According to r2SCAN+D3(BJ)-ATM, a Ge-for-Sb substitution (Ge_Sb) in La₃SbO₃ in C2/m (doped with 25% germanium) (remark: doubtful) has a calculated largest spacing between adjacent energy levels near the Fermi level of 0.485 eV.

At the r2SCANh level, NaLa₂RuO₆ in P2₁/c (remark: not the ground state) shows a calculated largest spacing between adjacent energy levels near the Fermi level of 2.197 eV, a calculated HOMO-LUMO gap of 2.197 eV and a max. atomic spin moment ms of 1.830 μB. As measured, it has an ordered moment of 1.87 μB (monoclinic double perovskite, for Ru, 4 K, neutron powder diffraction).

At the HSE06 hybrid DFT level, a Cr-for-Ta substitution (Cr_Ta) in wolframite-type gallium tantalate (1 of 8 replaced) shows a calculated largest spacing between adjacent energy levels near the Fermi level of 2.467 eV, a calculated HOMO-LUMO gap of 2.467 eV, a total spin magnetic moment of the cell of 1 μB and a max. atomic spin moment ms of 0.907 μB. Experiment gives undoped GaTaO4 (P2/c) a band gap of 4.61 eV (powder, diffuse reflectance).

According to DFT (PBEsol), RbAg₃Br₆ in P1 has a calculated largest spacing between adjacent energy levels near the Fermi level of 1.631 eV and a calculated HOMO-LUMO gap of 0.000 eV.

According to r2SCAN0, HCuOF in P2₁/c has a calculated largest spacing between adjacent energy levels near the Fermi level of 5.822 eV, a calculated HOMO-LUMO gap of 5.822 eV and a max. atomic spin moment ms of 0.809 μB.

At the WC level, Al₂CS in P4̄m2 shows a calculated largest spacing between adjacent energy levels near the Fermi level of 0.346 eV and a calculated HOMO-LUMO gap of 0.346 eV.

At the GW (G₀W₀@HSE06) level, Na₂Nb₂Se₃S in P3m1 shows a calculated largest spacing between adjacent energy levels near the Fermi level of 1.010 eV and a calculated HOMO-LUMO gap of 1.010 eV.

According to GW (G₀W₀@PBEsol), a Se-for-S substitution (Se_S) (next to 6 Ca) in Ca₂MgS₃ in P3̄m1 (1 of 12 replaced) has a calculated largest spacing between adjacent energy levels near the Fermi level of 4.055 eV and a calculated HOMO-LUMO gap of 4.055 eV.

According to r2SCAN0, Sr4HfCoO8 in Cmmm has a calculated largest spacing between adjacent energy levels near the Fermi level of 3.628 eV, a calculated HOMO-LUMO gap of 3.628 eV and a max. atomic spin moment ms of 1.168 μB.

At the r2SCAN0 level, a K-for-Ba substitution (K_Ba) (5-fold site) in Ba₂OFAt in C2/m (1 of 12 replaced) shows a calculated largest spacing between adjacent energy levels near the Fermi level of 2.537 eV, a calculated HOMO-LUMO gap of 1.969 eV, a total spin magnetic moment of the cell of 1 μB and a max. atomic spin moment ms of 0.842 μB.

At the HSE06 hybrid DFT level, the neutral As vacancy (V_As) (site 4 of 6) in In₄Al₃PAs₆ in R3m (42 atoms per supercell) (remark: doubtful) shows a calculated largest spacing between adjacent energy levels near the Fermi level of 0.311 eV.

According to HSE12s, a Mn-for-Cr substitution (Mn_Cr) in CrVMoO₇ in P1̄ (1 of 4 replaced) has a calculated largest spacing between adjacent energy levels near the Fermi level of 3.551 eV, a calculated HOMO-LUMO gap of 3.551 eV, a total spin magnetic moment of the cell of 13 μB and a max. atomic spin moment ms of 3.529 μB.

At the PBEsol0 level, SrAl₂As₂ in R3̄m shows a calculated largest spacing between adjacent energy levels near the Fermi level of 1.137 eV and a calculated HOMO-LUMO gap of 1.137 eV.

According to HSE06 hybrid DFT, a Sn-for-Bi substitution (Sn_Bi) (site 2 of 3) in Bi₃SbTe₆ in P2₁/m (1 of 12 replaced) has a calculated largest spacing between adjacent energy levels near the Fermi level of 0.607 eV and a calculated HOMO-LUMO gap of 0.000 eV.

According to r2SCANh, a P-for-O substitution (P_O) in Sr₂FeTaO₆ in Fm3̄m (1 of 24 replaced) (remark: not the ground state) has a calculated largest spacing between adjacent energy levels near the Fermi level of 1.233 eV, a calculated HOMO-LUMO gap of 1.233 eV, a total spin magnetic moment of the cell of 19 μB and a max. atomic spin moment ms of 4.139 μB. As measured, Sr2FeTaO6 (alloy, Pnma) has a band gap of 2.08 eV (nanostructure, diffuse reflectance).

At the optB88-vdW level, a Pt-for-vanadium substitution (Pt_V) in scheelite-type scandium vanadate in I4₁/a (1 of 4 replaced) shows a calculated largest spacing between adjacent energy levels near the Fermi level of 1.057 eV and a calculated HOMO-LUMO gap of 0.000 eV. As measured, undoped ScVO4 (I41/amd) has an optical gap of 3.49 eV (77 K, lowest band of the luminescence excitation spectrum).